## TiNbCo$_4$ (space group F-43m)
PET-OMat-S (machine-learned potential) results
remark: without LO-TO splitting
highest phonon wavenumber at q = 0 (without LO–TO splitting): 360 cm-1

## WC-type TaN, under biaxial strain of -2.4% in the (0001) plane
GGA-PBE results
remark: without LO-TO splitting
highest phonon wavenumber at q = 0 (without LO–TO splitting): 552 cm-1

## SnGeSi4 (space group Imm2)
GGA-PBEsol results
remark: without LO-TO splitting
highest phonon wavenumber at q = 0 (without LO–TO splitting): 457 cm-1

## K2HfCl6 (space group Fm-3m)
PET-OMat-S+D3(BJ) (machine-learned potential) results
remark: without LO-TO splitting
highest phonon wavenumber at q = 0 (without LO–TO splitting): 339 cm-1

## TiInO$_3$ (space group R3c)
PET-OMat-S (machine-learned potential) results
remark: without LO-TO splitting
highest phonon wavenumber at q = 0 (without LO–TO splitting): 613 cm-1

## 3R-MoS$_2$, under biaxial strain of +0.5% in the (0001) plane
PBE+D3(BJ) results
remark: without LO-TO splitting
highest phonon wavenumber at q = 0 (without LO–TO splitting): 461 cm-1
expt.: unstrained MoS2 (P63/mmc): highest zone-centre phonon = 470 cm⁻¹ (300 K, infrared reflectivity)

## ordered Ta$_{0.125}$Nb$_{0.875}$N (space group Fmm2)
MACE-MPA-0 (machine-learned potential) results
remark: without LO-TO splitting
highest phonon wavenumber at q = 0 (without LO–TO splitting): 597 cm-1

## CoCl$_2$, sheet, ε$_{xx}$ = +1.5%, other strain components zero, x ∥ shortest lattice vector
r²SCAN results
remark: without LO-TO splitting
highest phonon wavenumber at q = 0 (without LO–TO splitting): 261 cm-1